{"compound": "CrW2Ni9", "space_group": "P-3m1", "method": "DFT-r2SCAN", "ρ_calc [g/cc]": 11.36, "mean nearest-neighbour (NN) spacing [Å]": 2.518, "cell length a [Å]": 5.082, "lattice parameter c [Å]": 6.196, "mean interatomic distance between chromium and its 12 nearest neighbouring atoms [Å]": 2.550, "mean interatomic distance between tungsten and its 12 nearest neighbouring atoms [Å]": 2.531}
{"compound": "Sr2BiBr2", "space_group": "I4/mmm", "method": "DFT-r2SCAN", "ρ_calc [g/cc]": 4.945, "mean nearest-neighbour (NN) spacing [Å]": 3.241, "cell length a [Å]": 4.757, "lattice parameter c [Å]": 16.15, "average Br-site bond length (4 nearest neighbors) [Å]": 3.058}
{"compound": "MgCrO4", "space_group": "Cmcm", "method": "DFT-r2SCAN", "ρ_calc [g/cc]": 3.221, "mean nearest-neighbour (NN) spacing [Å]": 1.707, "cell length a [Å]": 5.485, "lattice constant b [Å]": 8.315, "lattice parameter c [Å]": 6.344, "average Cr-site bond length (4 nearest neighbors) [Å]": 1.642, "experiment": "a = 5.497, b = 8.368, c = 6.147 Å (diffraction, on the paper's own axes)"}
{"compound": "CoNiAl4", "space_group": "P4/mmm", "method": "DFT-r2SCAN", "ρ_calc [g/cc]": 4.203, "mean nearest-neighbour (NN) spacing [Å]": 2.429, "mean interatomic distance between cobalt and its 8 nearest neighbouring atoms [Å]": 2.426, "mean interatomic distance between nickel and its 8 nearest neighbouring atoms [Å]": 2.448}
{"compound": "Ti3NiCu8", "space_group": "P-3m1", "method": "DFT-r2SCAN", "ρ_calc [g/cc]": 7.793, "mean nearest-neighbour (NN) spacing [Å]": 2.548, "cell length a [Å]": 5.201, "lattice parameter c [Å]": 6.463, "average Ti-site bond length (12 nearest neighbors) [Å]": 2.639}
{"compound": "FrTlIBr", "space_group": "P2/m", "method": "DFT-r2SCAN", "ρ_calc [g/cc]": 5.421, "mean nearest-neighbour (NN) spacing [Å]": 3.568, "cell length a [Å]": 8.931, "lattice constant b [Å]": 5.137, "lattice parameter c [Å]": 8.972, "interaxial angle β in the conventional cell [°]": 109.3}
{"compound": "CaSi2", "space_group": "P4332", "method": "DFT-r2SCAN", "ρ_calc [g/cc]": 2.490, "mean nearest-neighbour (NN) spacing [Å]": 2.605, "cell length a [Å]": 6.356, "average Ca-site bond length (8 nearest neighbors) [Å]": 3.178, "experiment": "CaSi2 (R-3m): density 2.5 g/cm³ (298 K)"}
{"compound": "HgP2", "space_group": "C2/m", "method": "DFT-PBEsol", "ρ_calc [g/cc]": 7.166, "mean nearest-neighbour (NN) spacing [Å]": 2.456, "cell length a [Å]": 3.123, "lattice constant b [Å]": 5.091, "mean distance between the P site and its first-shell neighbors [Å]": 2.191}